DFT (PBEsol) run on Ba2ZnSi (Amm2) finished: formation energy = -0.29 eV/atom
rVV10 run on rhombohedral MgHfN2 (No. 166) finished: volume = 11.5 Å³/atom
r2SCAN meta-GGA run on tetragonal FePd3 (No. 139) (remark: without LO-TO splitting) finished: highest zone-center phonon frequency = 218 cm-1
r2SCAN meta-GGA run on rhombohedral KNbO3, -2% biaxial strain in the (11-20) plane finished: volume = 12.7 Å³/atom; vs measured: unstrained KNbO3 (P4mm): volume = 12.98 Å³/atom (diffraction)
DFT (PBEsol) run on orthorhombic VRuIr2O8 (No. 71) (remark: doubtful) finished: volume = 10.3 Å³/atom
HSE06 hybrid DFT run on tetragonal Zr4Ta4HgAu3 (No. 107) finished: volume = 19.4 Å³/atom
r2SCAN+rVV10 run on Zr4NiCu3 (P4/mmm) finished: volume = 16.8 Å³/atom
DFT-LDA run on Ru2PdPtO8 (Immm) finished: density of states within about 0.4 eV of the Fermi level = 0.590 states/eV per atom
r2SCAN meta-GGA run on AgAsSe (P-3m1), on the lattice of CuAsSe finished: mean distance to the nearest neighbour = 2.343 Å, mean distance from the Ag site to its 4 nearest neighbours = 2.407 Å
r2SCAN meta-GGA run on tetragonal Ca3AuSn2 (No. 123) finished: resistivity times mean free path, ρλ (along c) = 37.37 10⁻¹⁶ Ω m²
DFT-LDA run on CaZnP (C2/m), +2% uniaxial strain along [010] finished: volume = 19.9 Å³/atom
r2SCAN meta-GGA run on trigonal Sn2GeSi9 (No. 156), +2.4% uniaxial strain along [0001] finished: mean transverse strain = -0.343 %
HSE06 hybrid DFT run on trigonal LaTiTaO6 (No. 163) finished: calculated band gap = 5.24 eV
MACE-MPA-0 (machine-learned potential) run on CaAuGa6 (P4/mmm) finished: bulk modulus = 54 GPa
r2SCAN meta-GGA run on tetragonal CuTlGeS4 (No. 82) finished: volume = 23.1 Å³/atom
DFT (PBEsol) run on Li2SiSe3 (Imm2) (remark: without LO-TO splitting) finished: highest zone-center phonon frequency = 474 cm-1
HSE06 hybrid DFT run on tetragonal Au3Zn (No. 139) finished: formation energy = -0.15 eV/atom
SevenNet-0 (machine-learned potential) run on TiHf2Ge6 (C222) finished: formation energy = -0.47 eV/atom
HSE06 hybrid DFT run on orthorhombic CaYAgSe3 (No. 63) finished: volume = 24.6 Å³/atom
vdW-DF3-opt1 run on CdHg2Te3 (Cmc21) finished: volume = 35.2 Å³/atom
DFT-LDA run on orthorhombic MoVC (No. 65) (remark: doubtful: it includes the strain energy of another functional's geometry) finished: formation energy = -0.26 eV/atom
HSE06 hybrid DFT run on trigonal Cd2HgZnTe4 (No. 156), +2.25% shear strain between [0001] and [11-20] finished: calculated smallest direct gap = 0.974 eV, energy relative to the unstrained cell = 0.738 meV/atom, shear stress = 0.311 GPa
PET-OMAD-S (machine-learned potential) run on rhombohedral BaSrPdGa (No. 160) finished: elastic constant C11 = 40.72 GPa, elastic constant C12 = 21.50 GPa, elastic constant C13 = -0.05 GPa, elastic constant C33 = -0.01 GPa, elastic constant C44 = -0.02 GPa
r2SCAN meta-GGA run on Sr2ZnIn3 (Cm) finished: density of states within about 0.2 eV of the Fermi level = 0.322 states/eV per atom, Drude plasma energy (mean over directions) = 3.303 eV, resistivity times mean free path, ρλ (mean over directions) = 28.46 10⁻¹⁶ Ω m²